DFT results

Compound & Symmetry & Case & Functional & Result & experimental value \\
\hline
Li$_{2}$Zn$_{3}$Ge$_{3}$O$_{4}$N$_{4}$ & P$\bar{4}$, #81 & - & HSE06 hybrid DFT & net moment 0.00 μB per atom & - \\
Ti$_{7}$Si$_{4}$N$_{13}$ & R$\bar{3}$m, #166 & - & r2SCAN meta-GGA & bulk modulus 122 GPa & - \\
Sc$_{4}$Tc$_{3}$Ni & Im$\bar{3}$m, #229 & - & r2SCAN meta-GGA & bulk modulus 132 GPa & - \\
CdPdO$_{3}$ & R$\bar{3}$, #148 & - & r2SCAN+rVV10 & density 7.35 g/cm³; energy above competing phases 46 meV/atom; cohesive energy 3.72 eV/atom & - \\
ErBO$_{3}$ (erbium borate) & P$\bar{1}$, #2 & - & PBE0 & density 7.59 g/cm³; energy above competing phases 66 meV/atom & - \\
Na8PdGa & P4/nmm & - & r2SCAN meta-GGA & volume 32.4 Å³ per atom & - \\
TiPd$_{5}$Hg$_{2}$ & P4/mmm, #123 & - & Eliashberg theory (on r2SCAN's linear response, with PBEsol's spin-orbit correction) & Sommerfeld coefficient γ in r2SCAN, with any correction for spin-orbit coupling 3.36 mJ/(mol K²); superconducting temperature by anisotropic Eliashberg theory in r2SCAN, with any correction for spin-orbit coupling 0.0 K; electron-phonon coupling λ in r2SCAN, with any correction for spin-orbit coupling 0.09; superconducting temperature by isotropic Eliashberg theory in r2SCAN, with any correction for spin-orbit coupling 0.0 K; product of λ and the phonons' mean square energy 22 meV²; logarithmic mean energy of the phonons that couple in r2SCAN, with any correction for spin-orbit coupling 12.7 meV & - \\
Pr2RuCd4 & P4/nmm & - & r2SCAN meta-GGA & density 8.50 g/cm³; energy above competing phases 65 meV/atom; states at Fermi level 0.14 per eV per atom & - \\
LiSrO(210) surface & P4/nmm, #129 & - & r2SCAN meta-GGA & surface energy 0.58 J/m² & - \\
YGa & Cmcm, #63 & - & r2SCAN, from the Fermi surface & mean plasma frequency 3.26 eV & - \\
KNa2PO4 & Pna21 & - & PBEsol, for one domain at 0 K & size of the longitudinal piezoelectric coefficient d along c 6.1 pC/N & - \\
GaSe (gallium monoselenide) & I4/mcm, #140 & - & r2SCANh & theoretical band gap 0.68 eV & GaSe (phase not stated): band gap 2.03 eV \\
Zn$_{4}$In$_{3}$AlP$_{4}$Te$_{4}$ & R3m, #160 & carriers: both & HSE06 hybrid DFT & least vertical distance from the electrons' band to the next, near its edge, in HSE06 0.51 eV; least vertical distance from the electrons' band to the next, near its edge, in HSE06, up to 5 eV 0.51 eV; hole mass in HSE06, in the lightest direction 0.25 mₑ; hole mass in HSE06, in the heaviest direction 1.49 mₑ; density-of-states mass of the holes in HSE06 0.40 mₑ; assured density-of-states mass of the holes in HSE06 0.40 mₑ & - \\
BaPbF6 & R-3 & - & r2SCAN meta-GGA & bulk modulus 42 GPa & - \\
TaS (tantalum monosulfide) & P$\bar{6}$m2, #187 & - & r2SCAN meta-GGA & density 11.53 g/cm³; energy above competing phases 256 meV/atom; cohesive energy 6.20 eV/atom; states at Fermi level 0.58 per eV per atom & TaS (phase not stated): density 9.2 g/cm³ \\
CdTe2 & Pa-3 & temperature: 600, carriers: holes, doping: 19 & r2SCAN's bands with HSE06's correction to the gap (with spin-orbit coupling) & theoretical band gap with spin-orbit coupling 1.00 eV & CdTe2 (Pa-3): band gap 1.08 eV (film, indirect gap) \\